Crystal; Space group; Case; measured; Theory; Remark; Calculated bandgap [eV]
TaLuN2; P63/mmc, no. 194; -; -; HSE06; -; 0.13
Al2SrTe2Se2; Cccm, no. 66; -; -; HSE06; -; 2.90
AgIn2AsTe2; I-4m2; -; -; r2SCAN+rVV10; -; 0.12
HoAu3(NO2)4(NO3)16; P-1; -; -; HSE06+D3; 4f levels left out; 3.48
Sr2HgZn2(PO4)2(TeO3)2; P21/c; -; -; r2SCAN+rVV10; -; 3.52
ZrBiO4; P-1, no. 2; -; -; HSE06; -; 2.12
RbPt2Se3; R-3m; -; -; HSE06; -; 1.68
InLiF4; Pbcn, no. 60; -; -; HSE06; -; 6.64
HgAg4Ge2S7; Cc, no. 9; -; -; DD-r2SCANH with spin-orbit coupling; -; 1.78
CuAgGeSe3; Cc, no. 9; -; -; HSE06; -; 0.57
tetradymite-type Sb2Te2Se; R-3m, no. 166; start: HSE06; band gap 0.34 eV (296 K, optical transmission); GW (G0W0 from HSE06); -; 0.29
Mg2SrP2; P-3m1, no. 164; -; -; r2SCAN; -; 1.81
eta-diiron carbide; -; -; -; r2SCAN; -; 0.00
lithium strontium orthosilicate; P3121, no. 152; -; -; HSE06; -; 6.48
BiW7Ta24; Fmmm, no. 69; -; -; r2SCAN; -; 0.00
Ga3AlP4; I-42m; -; -; an optimally tuned hybrid with spin-orbit coupling; -; 2.39